First-principles data

Calculations on CsCrP2Te7 (C2) (+2% strain applied along the [100] axis) with DFT (PBE) yield a longest Cr–neighbour distance in the first coordination sphere of 2.762 Å and a strain averaged over the two transverse directions of -0.716 %.

Calculations on HfMoTi2O8 (Cmmm) with CHGNet 0.3.0 (machine-learned potential) yield an average volume per atom of 12 Å³ per atom.

With DFT (PBEsol), we obtain for ScGaO3 (C2/m) (using the InGaO3 cell parameters) a mean NN distance of 1.913 Å and an average Sc-site bond length (6 nearest neighbors) of 2.150 Å.

Measurements on TiAg (P4/mmm) find a volume of 17.17 Å³/atom (diffraction). With PET-OMat-S (machine-learned potential), we obtain for B11 TiAg (P4/nmm) an average volume per atom of 17 Å³ per atom.